| formula | symmetry | method | result | expt. |
|---|---|---|---|---|
| Cs2Pd4U6S17 | No. 128 | r2SCAN meta-GGA | me* (DOS) 2.9 m_0; CB effective density of states at 300 K 1.3e+20 per cm³; energy offset of the next same-spin conduction band 0.00 eV; spin splitting between the conduction band edges 0.39 eV; hole effective mass 3.3 m_0; valence band DOS mass 1.7 m_0 | - |
| barium monoaluminate | No. 62 | r2SCAN meta-GGA | calculated smallest direct gap 3.47 eV | BaAl2O4 (P63): optical gap = 6.5 eV (roughly, at 10 K, by ultraviolet excitation spectroscopy, on a powder) |
| LuAg2ScO4 | P-3m1 | r2SCAN meta-GGA | energy above the convex hull 18 meV per atom; cohesive energy 5.65 eV/atom; ρ_calc 7.06 g/cc | - |
| WMo | C2/m | r2SCAN meta-GGA | interband ε2 at 0.5 eV 21; interband ε2 at 0.75 eV 25; interband ε2 at 1 eV 21; interband ε2 at 1.25 eV 18; interband ε2 at 1.5 eV 20; interband ε2 at 2 eV 29 | - |